DFT results

Calculations on CdHgZr2S6 in R32 (+1.6% biaxial strain in the (0001) plane) with LDA yield a computed energy gap of 0.56 eV. Calculations on half-Heusler NiHfSi with r2SCAN yield a formation enthalpy of -0.86 eV atom⁻¹. With r2SCAN, we obtain for Hf3ZrO8 in P-42m (-2% uniaxial strain along [001]) an E(ε) − E(0) of 4.410 meV atom⁻¹ and a uniaxial stress σ (positive in tension) of -6.538 GPa. With PBEsol, we obtain for NbCrTiN3 in Imm2, No. 44 (under 16 GPa pressure) a N(E) within ~0.2 eV of EF of 0.448 states/eV per atom, a spin polarisation in the vicinity of the Fermi level of -3.10 % and a max. atomic spin moment ms of 1.809 μB. With PBEsol, we obtain for Mo2Re2TaP5 in Amm2, No. 38 (under 7.5 GPa pressure) a N(E) within ~0.2 eV of EF of 0.494 states/eV per atom. Calculations on Ti5ZrN6 in C2/m, No. 12 ((001) biaxial strain, ε = -1%) with PBE yield a volume per atom of 9.9 Å3/atom. Calculations on GaLu5Y2N8 in P4/mmm, No. 123 with PBEsol yield a minimum optical phonon frequency ω_min at the Γ point (imaginary modes negative) of -205.7 cm⁻¹. Calculations on 14H-SiC ((0001) biaxial strain, ε = -3.6%) with MEAM (force field) yield a volume per atom of 9.8 Å3/atom. As measured, unstrained SiC (P3m1) has a volume of 10.35 Å³/atom (diffraction). With PBE0@PBE, we obtain for Zr2SrBaO6 in P4/mmm, No. 123 a computed minimum direct band gap of 6.096 eV. With SevenNet-l3i5 (machine-learned potential), we obtain for NiCo4Ge10 in I4/mmm, No. 139 a volume per atom of 14.8 Å3/atom. Calculations on a two-dimensional structure of In2SnTe4 with PBE yield a minimum optical phonon frequency ω_min at the Γ point (imaginary modes negative) of -26.39 cm⁻¹. Calculations on Ga6N5P in P3m1 with PBEsol yield a D_calc of 5.699 g/cm3, a ⟨dNN⟩ of 1.980 Å, a unit-cell edge length a of 3.273 Å, a cell length c of 16.31 Å and a mean distance between the Ga site and its first-shell neighbors of 1.977 Å. With PBE, we obtain for Zn6MgSe7 in R3m, No. 160 ((0001) biaxial strain, ε = -0.8%) a hole eff. mass (directional harmonic avg.) of 0.270 m0, an E(ε) − E(0) of 1.250 meV atom⁻¹ and an average in-plane stress (σxx + σyy)/2 (tensile > 0) of -0.923 GPa. With PBE, we obtain for MgGeN2 in R-3m, No. 166 (uniaxial strain ∥ [0001]: +0.8%) an average lateral strain of -0.065 %. Calculations on a two-dimensional structure of MoWSe4 (strained +2% along both in-plane axes) with revTPSS yield an electron affinity χ of 4.13 eV. Calculations on B3PSb2 in P3m1, No. 156 ((0001) biaxial strain, ε = +2%) with SevenNet-0 (machine-learned potential) yield a volume per atom of 16.8 Å3/atom. Calculations on fcc CrH2 with PBEsol (remark: not the ground state) yield a magnetic moment of 0.19 Bohr magnetons per atom. Calculations on a two-dimensional structure of MoSe2 with LDA yield an electron affinity χ of 3.95 eV. With PBE0, we obtain for SnSi3 in P-3m1, No. 164 a computed minimum direct band gap of 1.292 eV. With HSE06@PBE, we obtain for Al3YB2N6 in P3m1, No. 156 a computed minimum direct band gap of 3.658 eV. With revPBE, we obtain for Fe4AsP in P4mm, No. 99 ((001) biaxial strain, ε = -1.2%) a N(E) within ~0.4 eV of EF of 0.963 states/eV per atom and a max. atomic spin moment ms of 1.847 μB. Calculations on SnAg3 in Pm-3m, No. 221 with LDA yield a volume per atom of 17.6 Å3/atom. Experiment gives SnAg3 (Pmmn) a volume of 18.49 Å³/atom (diffraction). Calculations on FeRuBi2O6 in R3, No. 146 ((0001) biaxial strain, ε = +2%) with PBE yield a magnetic moment of 0.37 Bohr magnetons per atom. With r2SCAN, we obtain for CsKCdSe2 in P-4m2 an electron effective mass of 0.29 m0. With LDA, we obtain for GeSi5C5Sn in P3m1, No. 156 ((0001) biaxial strain, ε = +1.2%) a N(E) within ~0.4 eV of EF of 0.160 states/eV per atom. With PBE, we obtain for Ag2BrI in C2/m, No. 12 (+1.2% shear deformation between [010] and [100]) an electron effective mass of 0.18 m0. With MACE-MPA-0 (machine-learned potential), we obtain for Hg3ZnTe4 in Cm, No. 8 a minimum optical phonon frequency ω_min at the Γ point (imaginary modes negative) of 20.09 cm⁻¹. With PBEsol, we obtain for ZnSc2Si in P4/mmm, No. 123 (remark: without LO-TO splitting) a maximum zone-center phonon frequency (no LO-TO splitting) of 278 cm⁻¹. Calculations on AlAg2Co in P3m1, No. 156 (FM state) with PBE yield a formation enthalpy of 0.04 eV atom⁻¹. With MS2, we obtain for PdBi in P63/mmc a N(E) within ~0.2 eV of EF of 0.465 states/eV per atom. With r2SCAN, we obtain for a two-dimensional structure of MoO3 (uniaxial strain εyy = +0.5%, y in-plane and ⊥ shortest lattice vector) an ionization potential (IP) of 8.95 eV. Calculations on Y2GaSn2As in Amm2 (-2.4% uniaxial strain along [100], other dimensions held) with MACE-MPA-0 (machine-learned potential) yield an E(ε) − E(0) of 4.940 meV atom⁻¹ and a uniaxial stress σ (positive in tension) of -2.846 GPa.